| crystal | space group | theory | valency of the f-element ion within the Hubbard-I approximation |
|---|---|---|---|
| monoclinic Eu₃I₃P | Cc | the Hubbard-I limit (on PBEsol, with multiplets scaled to measurement) | 2 |